Calculated properties

DFT (PBE) predicts that Bi3AsO7 (P-1, No. 2) (+0.5% biaxial strain in the (001) plane) has a longest distance from As to its first shell of neighbours of 1.986 Å and a strain normal to the (001) plane of -0.301 %.

DFT (PBE) gives PtSn2 (P31m) a volume of 23.4 Å³ per atom. In the lab, PtSn2 (Fm-3m) shows a volume of 22.19 Å³/atom (diffraction).

DFT (LDA) gives PbZnSSe (P3m1, No. 156) (-3% uniaxial strain along [0001]) a lowest optical phonon at the zone centre (negative if imaginary) of 17.91 cm⁻¹.

PW91 gives a sheet of SrPbPCl a theoretical smallest direct gap of 1.571 eV.

PBE+U predicts that Ba2CoVO6 (P-3m1, No. 164) has a lattice constant a of 5.760 Å and a lattice constant c of 4.811 Å.

DFT (PBEsol) predicts that cubic TiO2 (Fm-3m, No. 225) (remark: doubtful) has a lowest optical phonon at the zone centre (negative if imaginary) of 45.64 cm⁻¹.

DFT (PBEsol) predicts that Hf2TiNbN4 (R3m, No. 160) (-2% biaxial strain in the (0001) plane) has a theoretical band gap of 0.00 eV.

DFT (PBE) gives δ2-MoN a density of states within about 0.2 eV of the Fermi level of 0.487 states/eV per atom and a mean Fermi velocity of 6.836 10⁵ m/s.

MACE-MPA-0 (machine-learned potential) predicts that SrRuO3 (I4/mcm, No. 140) (-1.6% biaxial strain in the (001) plane) has a volume of 12.4 Å³ per atom. Experimentally, unstrained SrRuO3 (Pnma) has a volume of 12.08 Å³/atom (diffraction).

WC predicts that tausonite (SrTiO3) has a formation energy of -3.27 eV per atom. As measured, SrTiO3 (Pm-3m) has a formation enthalpy of -1653 kJ/mol (perovskite, galvanic cell measurements).

DFT (PBEsol) gives TiNbN2 (I41/amd) a density of states within about 0.2 eV of the Fermi level of 0.457 states/eV per atom.

rev-vdW-DF2 gives Sn5C4Ge (R3m, No. 160) a density of 6.450 g/cm³, a mean distance to the nearest neighbour of 2.245 Å, a lattice constant a of 3.670 Å, a lattice constant c of 47.28 Å and a mean distance from the Sn site to its first shell of neighbours of 2.226 Å.

GLLB-SC predicts that GaS (P6_3mc, No. 186) (on the lattice of GaSe) has a theoretical smallest direct gap of 1.788 eV. Experimentally, unstrained GaS (P63/mmc) has a smallest direct gap of 2.79 eV (powder, diffuse reflectance).

PBE+U gives KAgV3O7 (Fmmm, No. 69) a lattice constant a of 6.159 Å, a lattice constant b of 11.94 Å and a lattice constant c of 16.27 Å.

hybrid DFT (HSE06) predicts that HfSnS4 (I2_12_12_1, No. 24) (remark: doubtful: it includes the strain energy of another functional's geometry) has an energy relative to the I-4m2 order of -4.712 meV/atom.

DFT (PBE) gives Ga3Al2As5 (Imm2, No. 44) a theoretical smallest direct gap of 1.062 eV. Experimentally, Al0.40Ga0.60As (alloy, F-43m) has a band gap of 1.92 eV (film, 296 K, band-edge photoluminescence peak energy, composition by AES).

PW91 gives TaNiAl2 (I-4m2, No. 119) (+2% uniaxial strain along [110]) a density of states within about 0.2 eV of the Fermi level of 0.752 states/eV per atom and a mean Fermi velocity of 3.130 10⁵ m/s.

DFT (PBEsol) gives Ir2Se3 (Pbcn, No. 60) (-1.5% biaxial strain in the (001) plane) a volume of 17.8 Å³ per atom.

PET-OMAD-S (machine-learned potential) gives W3MoO12 (P4, No. 75) (-3% biaxial strain in the (001) plane, other dimensions held) an energy relative to the unstrained cell of 14.55 meV/atom and a mean in-plane stress, positive in tension of -6.632 GPa.

vdW-DF2 gives VSi3C4 (P3m1, No. 156) a net magnetic moment of 0.09 μB per atom.

DFT (PBE) gives HfVCo2Si2 (Pmc21) a formation energy of -0.71 eV per atom.

MACE-MPA-0 (machine-learned potential) predicts that cubic BiFeO3 has an energy relative to the Pnma structure of 198.7 meV/atom.

MS2 gives delta-AuSn (-2% uniaxial strain along [1-100]) a density of states within about 0.2 eV of the Fermi level of 0.336 states/eV per atom and a mean Fermi velocity of 11.21 10⁵ m/s.

MACE-MPA-0 (machine-learned potential) predicts that HgBiO2 (P6_3/mmc, No. 194) (at 1.5 GPa) has a volume of 19.5 Å³ per atom.